Simulation summary

Q: What does DFT (r2SCAN) give for the Ba$_2$CdAs$_2$(100) surface (No. 36) (4.6 Å thick film)?
A: The EA is 1.3 eV.

Q: What does revPBE give for a (001) film of AlN (about 8 Å thick)?
A: The EA is 1.4 eV.

Q: What does PBE+D3(BJ) give for the In$_4$AlP$_2$As$_3$(11$\bar{2}$0) surface (No. 160) (4.2 Å thick film)?
A: The EA is 3.4 eV.

Q: What does DFT-PBE give for the (100) surface of AgInSe2 (P4/nmm) (7.8 Å film)?
A: The EA is 4.8 eV.

Q: What does DFT-PBEsol give for a nanosheet of VF$_4$?
A: The EA is 6.6 eV.

Q: What does HSE06@PBE give for the (110) surface of pyrite-type ZnSe2 (Pa-3) (6.7 Å film)?
A: The EA is 4.1 eV.

When InSb (F-43m) is measured, the electron affinity is 4.59 eV.
Task: estimate the r2SCAN+D3(BJ) result for the (11-20) surface of wurtzite InSb (P63mc) (9.2 Å film).
Answer: EA 3.7 eV

Experimentally, SiO2 (amorphous) has an electron affinity of 0.9 eV (298 K).
Q: What does r2SCAN+D3(BJ)-ATM give for a (001)-oriented surface of stishovite (SiO$_2$) (No. 136) (5.4 Å thick film)?
A: The EA is 3.1 eV.

Q: What does RPBE give for a nanosheet of GeCrTe$_3$?
A: The EA is 4.0 eV.

Q: What does hybrid DFT (HSE06) give for a nanosheet of Sb$_3$GaSe$_4$Te$_2$ (remark: doubtful)?
A: The EA is 4.6 eV.

Q: What does DFT-PBEsol give for the Sr$_2$TiSnO$_6$(100) surface (No. 87) (11.2 Å thick film)?
A: The EA is 3.6 eV.

Task: estimate the rev-vdW-DF2 result for a nanosheet of Pb$_3$SnO$_4$ (No. 6) (number of layers: 2) (remark: doubtful).
Answer: EA 3.5 eV

Measurements on GeSe (Pnma) find an electron affinity of 4.27 eV (ionisation energy less the band gap).
Task: estimate the rSCAN result for a nanosheet of orthorhombic GeSe (1L).
Answer: EA 3.4 eV

Q: What does PBEsol+D3 give for a nanosheet of Bi$_3$SbTe$_6$ (No. 6) (1L)?
A: The EA is 4.5 eV.

Q: What does TPSS give for the K$_2$PtC$_2$(11$\bar{2}$0) surface (No. 164) (7.6 Å thick film)?
A: The EA is 2.1 eV.

Q: What does DFT-PBEsol give for the CuPt-ordered In$_{0.5}$Ga$_{0.5}$As(11$\bar{2}$0) surface (4.2 Å thick film)?
A: The EA is 3.7 eV.

Q: What does HSE06@PBE give for the In$_2$Al$_2$BAs$_5$(010) surface (No. 8) (4.0 Å thick film)?
A: The EA is 3.6 eV.

Q: What does DFT-PBE give for the Sc$_2$TiSiO$_7$(010) surface (No. 8) (4.3 Å thick film)?
A: The EA is 2.1 eV.

Q: What does revPBE+D3(BJ) give for the chalcopyrite MgSnAs$_2$(110) surface (4.3 Å thick film)?
A: The EA is 4.0 eV.

Task: estimate the LAK result for the ordered Sn$_{0.25}$Si$_{0.75}$(11$\bar{2}$0) surface (No. 156) (hydrogen-terminated film, 4.0 Å thick).
Answer: EA 2.5 eV

Q: What does PBE+D3 give for the (010) surface of orthorhombic MgGeN2 (Pna21) (10.0 Å film)?
A: The EA is 3.1 eV.

Q: What does DFT-PBE give for the zinc-blende SiC(110) surface (hydrogen-terminated film, 13.9 Å thick)?
A: The EA is 3.4 eV.

Task: estimate the HSE06@PBE result for the (11-20) surface of Sr2Cl2BrI (R3m) (7.2 Å film).
Answer: EA 1.8 eV

Q: What does DFT-PBEsol give for the diamond cubic Si(111) surface (hydrogen-terminated film, 18.9 Å thick)?
A: The EA is 3.9 eV.